Computed values

SCAN gives PtAu in P4/mmm a near-Fermi-level density of states (DOS, window half-width ≈ 0.2 eV) of 0.710 states/eV per atom and an average electron speed at the Fermi level of 5.618 10⁵ m/s.

PBE+U predicts that Gd2Pt3Ge2 in Pbam has a total magnetic moment per atom of 2.0 μ_B/atom.

PET-MAD-S 1.6 (machine-learned potential) predicts that PdS2 in Pbca (remark: doubtful: it includes the strain energy of another functional's geometry) has a formation energy per atom of -0.4 eV atom⁻¹. In the lab, it shows a formation enthalpy of -19.4 kcal/mol (298 K).

GGA-PBEsol predicts that Ga3InN2Sb2 in Cm has a lattice parameter a of 11.73 Å, a unit-cell edge length b of 3.115 Å, a cell length c of 9.531 Å, a ρ of 6.286 g/cm^3, a mean nearest-neighbour distance of 2.176 Å and a β angle of the conventional unit cell of 115.4 deg.

GGA-PBE gives BiTe in Fm-3m (+0.5% biaxial strain in the (110) plane) a near-Fermi-level density of states (DOS, window half-width ≈ 0.2 eV) of 0.835 states/eV per atom, an energy relative to the unstrained structure of 0.090 meV per atom and an average in-plane stress (σxx + σyy)/2 (tensile > 0) of 0.159 GPa.

PET-OMat-S (machine-learned potential) gives Zn2As3I in C2/c (uniaxial strain ε = +1.5% along [010]) an average volume per atom of 25 A^3/atom.

PBE0 gives Sc3InN4 in Cmmm a calculated direct band gap of 2.578 eV.

GW (G0W0 from PBE) gives cinnabar HgTe (+0.75% (0001) biaxial strain) a calculated direct band gap of 0.881 eV. In the lab, unstrained HgTe (F-43m) shows a band gap of 0 eV (a semimetal, at an unstated temperature).